DFT results

r²SCAN+rVV10 predicts that orthorhombic Ni₃K₂S₄ (space group Fmmm) has a net magnetic moment μ of 0.0 μB per atom.

r²SCAN gives SrBe2As2 (space group P-3m1) a net magnetic moment μ of 0.0 μB per atom.

r²SCAN+U gives cubic MnYRbF₆ (space group F4̄3m) a net magnetic moment μ of 0.0 μB per atom.

r²SCAN predicts that tetragonal RhCuSr₂O₆ (space group I4/m) has a net magnetic moment μ of 0.4 μB per atom.

r²SCAN+rVV10 predicts that tetragonal HgTl₂GeO₄ (space group I4̄2m) has a net magnetic moment μ of 0.0 μB per atom.

r²SCAN predicts that orthorhombic Ir₄KAs₂ (space group Cmmm) has a net magnetic moment μ of 0.0 μB per atom.

r²SCAN+rVV10 gives Ag2PdF6 (space group P-31m) a net magnetic moment μ of 0.0 μB per atom.

r²SCAN gives orthorhombic Ta₃GeC (space group Cmcm) a net magnetic moment μ of 0.0 μB per atom.

r²SCAN predicts that triclinic CdAg₂O₄ (space group P1̄) has a net magnetic moment μ of 0.0 μB per atom.

r²SCAN gives tetragonal Lu₂SeF₄ (space group P4/mbm) a net magnetic moment μ of 0.0 μB per atom.

r²SCAN+U gives tetragonal ZrCrF₆ (space group I4/mmm) a net magnetic moment μ of 0.0 μB per atom.

When GaFeMn2 (tetragonal Heusler (D0_22-type), I4/mmm) is measured, the saturation moment per atom is 0.1775 μB (5 K, magnetometry). r²SCAN gives orthorhombic GaFeMn₂ (space group Cmcm) (remark: the magnetic order is undecided) a net magnetic moment μ of 2.2 μB per atom.

r²SCAN+U+rVV10 predicts that triclinic Fe₄K₃Cl₁₂ (space group P1) has a net magnetic moment μ of 0.0 μB per atom.

r²SCAN gives NaSr2O (space group Cmme) a net magnetic moment μ of 0.0 μB per atom.

r²SCAN+U predicts that monoclinic Fe₃Mg₇O₁₀ (space group C2/m) (remark: the magnetic order is undecided) has a net magnetic moment μ of 0.3 μB per atom.

r²SCAN+rVV10 gives trigonal SnNi₂F₆ (space group P3̄1m) a net magnetic moment μ of 0.0 μB per atom.